{"compound": "MgZn3Se2Te2", "space_group": "C2, #5", "method": "hybrid DFT (HSE06)", "computed electronic band gap [eV]": 2.41}
{"compound": "Cs3RbS2", "space_group": "P-4m2, #115", "method": "hybrid DFT (HSE06)", "computed electronic band gap [eV]": 2.74}
{"compound": "Ga4GeSb2Te", "space_group": "I-42m", "method": "HISS+SOC", "computed electronic band gap [eV]": 0.91}
{"compound": "epsilon-indium monoselenide", "measured": "band gap 1.31 eV (4 K, near-band-edge photoluminescence peak)", "method": "r²SCANh", "computed electronic band gap [eV]": 1.29}
{"compound": "Be2Hg4Se5Te", "space_group": "P3m1, #156", "method": "HSE12s", "computed electronic band gap [eV]": 0.00}
{"compound": "MgTiPtPd", "space_group": "F-43m, #216", "method": "HSE12s", "computed electronic band gap [eV]": 0.00}
{"compound": "CsLiCl2", "space_group": "P4/nmm", "method": "LDA (VWN)", "computed electronic band gap [eV]": 4.69}
{"compound": "Li3SbSe4", "space_group": "I-42m, #121", "method": "B1WC", "computed electronic band gap [eV]": 2.48}
{"compound": "rock salt barium oxide", "space_group": "Fm-3m, #225", "system": "external pressure of 4 GPa", "measured": "BaO (cubic, Fm-3m) at ambient pressure: band gap 3.8 eV (300 K)", "method": "HSEsol", "computed electronic band gap [eV]": 3.05}
{"compound": "MgSn3O4", "space_group": "Cmcm, #63", "system": "cell parameters taken from MgZn3O4", "method": "hybrid DFT (HSE06)", "computed electronic band gap [eV]": 0.00}
{"compound": "Au2S (gold(I) sulfide)", "space_group": "Pn-3m, #224", "system": "uniaxial [111] strain of -0.8%", "method": "DFT (LDA)", "remark": "doubtful: the result may owe much to the strain of another method's geometry", "computed electronic band gap [eV]": 1.93}
{"compound": "InAlSb2", "space_group": "P3m1", "system": "-2.25% biaxial strain in the (0001) plane", "method": "GW (G0W0@PBEsol)", "computed electronic band gap [eV]": 0.94}
{"compound": "Cs3KAg4O4", "space_group": "P1, #1", "method": "optB86b-vdW", "computed electronic band gap [eV]": 1.50}
{"compound": "YNbO4 (yttrium niobate)", "space_group": "P2/c, #13", "system": "cell parameters taken from InNbO4", "measured": "unstrained YNbO4 (C2/c): band gap 4.4 eV (transmittance)", "method": "evGW0@r²SCAN", "computed electronic band gap [eV]": 5.61}
{"compound": "MgBe2ZnS4", "space_group": "P-42m, #111", "system": "(001)-plane biaxial strain: +2%, cell clamped out of plane", "method": "GW (G0W0@HSE06)", "computed electronic band gap [eV]": 5.01}
{"compound": "PdCuSn2", "space_group": "Fm-3m", "method": "sX-LDA", "computed electronic band gap [eV]": 0.00}
{"compound": "Au2CaGeSe2Te2", "space_group": "C2, #5", "method": "hybrid DFT (HSE06)", "remark": "doubtful: the cells may differ in a second way, such as a distortion that only some of them made, so their differences needn't come from the stated change", "computed electronic band gap [eV]": 2.05}
{"compound": "Sn3Ge7", "space_group": "R3m", "method": "hybrid DFT (HSE06)", "computed electronic band gap [eV]": 0.00}
{"compound": "LuAlTa2O8", "space_group": "Cmmm, #65", "system": "cell parameters taken from ScAlTa2O8", "method": "hybrid DFT (HSE06)", "computed electronic band gap [eV]": 4.12}
{"compound": "YRhCoP2", "space_group": "I-4m2", "system": "on the lattice of CaRhCoP2", "method": "hybrid DFT (HSE06)", "computed electronic band gap [eV]": 0.00}
{"compound": "NaAlVO4", "space_group": "I-4, #82", "method": "r²SCAN+D3(BJ)", "computed electronic band gap [eV]": 0.40}
{"compound": "Cu2CdSnS2Se2", "space_group": "Fmm2, #42", "method": "HSE12+SOC", "computed electronic band gap [eV]": 1.15}
{"compound": "B19 WIr", "space_group": "Pmma", "system": "+1.6% biaxial strain in the (001) plane, other dimensions held", "method": "TM", "computed electronic band gap [eV]": 0.00}
{"compound": "beta-CsSiH3", "method": "DFT-PBEsol", "computed electronic band gap [eV]": 1.86}
{"compound": "ZnAlAsS", "space_group": "R3m, #160", "system": "under biaxial strain of +2% in the (10-10) plane", "method": "MGGAC", "computed electronic band gap [eV]": 2.24}
{"compound": "Ga3BNP3", "space_group": "Amm2, #38", "method": "hybrid DFT (HSE06)", "computed electronic band gap [eV]": 0.55}
{"compound": "Sn3S5Se", "space_group": "P3m1, #156", "system": "cell parameters taken from V3S5Se", "method": "HISS", "computed electronic band gap [eV]": 0.00}
{"compound": "In3Al2As2Bi3", "space_group": "Imm2, #44", "method": "vdW-DF3-opt1", "computed electronic band gap [eV]": 0.00}
{"compound": "Y3TaSe7", "space_group": "Cmcm, #63", "method": "r²SCAN+D3(BJ)", "computed electronic band gap [eV]": 0.72}
{"compound": "Rb2LiBi", "space_group": "Cmcm, #63", "method": "HSEsol", "computed electronic band gap [eV]": 0.85}
{"compound": "Au2AgPd3In2", "space_group": "C222, #21", "method": "DFT-PBEsol", "computed electronic band gap [eV]": 0.00}
{"compound": "Sc2Te2Se", "space_group": "Cc", "method": "DFT-PBEsol", "computed electronic band gap [eV]": 0.30}